rhombohedral Zr₃O (space group R3̄c) by r2SCAN+SOC -> mean atomic volume 18.0 A^3/atom [experimental value: volume = 17.83 Å³/atom (diffraction)]